{"compound": "tetragonal Ge2Sn2SeTe3", "space_group": "P4/mmm", "method": "PBE", "crystal density [g/cm³]": 6.056, "nearest-neighbor distance averaged over all atoms [angstrom]": 3.030, "lattice constant a [angstrom]": 4.335, "c lattice constant [angstrom]": 12.32, "average Ge-site bond length (6 nearest neighbors) [angstrom]": 3.071}
{"compound": "tetragonal Sc2Ga2SbN5", "space_group": "I-4m2", "method": "LDA", "remark": "doubtful: the gap is so narrow that the bands may be inverted", "average electron effective mass [mₑ]": 1.85}
{"compound": "Hg4S3Se", "space_group": "P3m1", "method": "B3LYP", "remark": "doubtful: the run may have ended in a false, metastable or unconverged electronic or spin state", "computed bandgap [eV]": 0.00}
{"compound": "rhombohedral Rb4CdAsP", "space_group": "R3m", "system": "keeping the K4CdAsP lattice", "method": "HSE06@PBE", "computed bandgap [eV]": 1.36}
{"compound": "trigonal Gd2O2S", "space_group": "P-3m1", "system": "keeping the Lu2O2S lattice", "method": "PBE", "nearest-neighbor distance averaged over all atoms [angstrom]": 2.335, "average Gd-site bond length (4 nearest neighbors) [angstrom]": 2.241}
{"compound": "In2AlGaN4", "space_group": "Pm", "method": "PBE", "volume per atom [Å³ per atom]": 13.4}
{"compound": "SbTe4", "space_group": "P4/mcc", "system": "-1.5% biaxial strain in the (001) plane", "method": "revPBE", "remark": "doubtful", "N(E) within ~0.2 eV of EF [states/eV per atom]": 0.303}
{"compound": "orthorhombic CuVSiO4", "space_group": "Cmcm", "method": "PBE+U", "net magnetic moment μ [μB/atom]": 0.00}
{"compound": "rhombohedral Pb3Ge2Se5", "space_group": "R-3m", "method": "rVV10", "remark": "doubtful: the gap is so narrow that the bands may be crossed or inverted", "computed lowest direct bandgap [eV]": 0.035, "expt.": "Pb0.6Ge0.4Se (alloy, Fm-3m): band gap = 0.4 eV (295 K, optical absorption edge)"}
{"compound": "tetragonal Pb5SeTe4", "space_group": "I4/mmm", "method": "revTPSS", "computed lowest direct bandgap [eV]": 0.617}
{"compound": "trigonal BaMg2P2", "space_group": "P-3m1", "system": "+0.75% equibiaxial strain in (0001)", "method": "HSE06@PBE", "computed bandgap [eV]": 1.81}
{"compound": "orthorhombic Hf2CoNi3Si4", "space_group": "C222", "method": "PBE", "net magnetic moment μ [μB/atom]": 0.10}
{"compound": "W2SSe3", "system": "sheet, uniaxially strained in-plane by +1%, normal to a shortest lattice vector", "method": "PBEsol", "computed bandgap [eV]": 1.55}
{"compound": "PbHgTe2", "space_group": "R-3m", "method": "PBEsol", "volume per atom [Å³ per atom]": 30.1}
{"compound": "orthorhombic Fe3Co5B4", "space_group": "Amm2", "method": "PET-OMat-S (machine-learned potential)", "heat of formation [eV/atom]": -0.28}
{"compound": "tetragonal TaNbSe5", "space_group": "I4mm", "method": "revPBE", "volume per atom [Å³ per atom]": 41.1}
{"compound": "rhombohedral ZnSiN2", "space_group": "R3m", "system": "at 6 GPa", "method": "HSE06@PBE", "computed bandgap [eV]": 2.36}
{"compound": "trigonal Mn2Sb2O5", "space_group": "P-3m1", "method": "SCAN", "maximum site-projected spin moment [μ_B]": 4.513}
{"compound": "orthorhombic InAl2PAs2", "space_group": "Imm2", "method": "PBE", "volume per atom [Å³ per atom]": 24.3}
{"compound": "K2AuCl3", "space_group": "P-3m1", "method": "PBE+D3", "hole effective mass (harmonic mean over directions) [mₑ]": 1.717}
{"compound": "trigonal In3GaSe4", "space_group": "P3m1", "method": "PBE+D3", "hole effective mass (harmonic mean over directions) [mₑ]": 0.123}
{"compound": "monoclinic InAlN2", "space_group": "Cm", "system": "+3% uniaxial deformation along [100]", "method": "RPBE", "computed lowest direct bandgap [eV]": 1.002, "expt.": "Al0.5In0.5N (alloy, wurtzite, P63mc): optical gap = 2.56 eV (film, sputtered on sapphire, degenerate n-type 10^20-10^21 cm-3, Burstein-Moss shifted)"}
{"compound": "WTeSe", "system": "sheet", "method": "PBEsol", "CBM depth below vacuum [eV]": 3.45}
{"compound": "CaAl2HfO6", "space_group": "R32", "method": "PBE", "heat of formation [eV/atom]": -3.07}
{"compound": "Hg2Zn2S3Se", "space_group": "P3m1", "method": "PBE+D3(BJ)", "remark": "doubtful: it includes the strain energy of another functional's geometry", "heat of formation [eV/atom]": -0.45}
{"compound": "monoclinic SnMoSe4", "space_group": "P2_1/m", "system": "[010]–[100] shear strain: +3%", "method": "PBE+D3(BJ)", "nearest-neighbor distance averaged over all atoms [angstrom]": 2.605, "shortest Sn–neighbor distance in the first coordination shell [angstrom]": 2.653, "maximum distance from Sn to its first-shell neighbors [angstrom]": 2.681}
{"compound": "HfSSe", "system": "sheet, +0.8% uniaxial strain along a shortest lattice vector", "method": "HSE06@PBE", "E_vac − E_VBM [eV]": 6.12}
{"compound": "zincblende GaN", "space_group": "F-43m", "method": "PET-OMAD-S (machine-learned potential)", "bulk elastic modulus [GPa]": 180, "expt.": "GaN (wurtzite, P63mc): bulk modulus = 210 GPa (300 K, adiabatic, from the measured elastic constants)"}
{"compound": "GeSi3", "space_group": "R3m", "system": "+4.5% biaxial strain in the (0001) plane, other dimensions held", "method": "PBEsol", "computed lowest direct bandgap [eV]": 0.251}
{"compound": "hcp Rh", "method": "PBE", "minimum optical phonon frequency ω_min at the Γ point (imaginary modes negative) [1/cm]": 149.6}
{"compound": "TaP", "space_group": "P63/mmc", "system": "at 2.5 GPa", "method": "PBEsol", "remark": "without LO-TO splitting", "highest optical phonon frequency at Γ [1/cm]": 438, "expt.": "TaP (I41md) at ambient pressure: highest zone-centre phonon = 411 cm⁻¹ (single crystal, Raman at room temperature)"}
{"compound": "orthorhombic WMo3S8", "space_group": "Pmm2", "method": "LDA", "remark": "doubtful: it includes the strain energy of another functional's geometry", "heat of formation [eV/atom]": -1.14}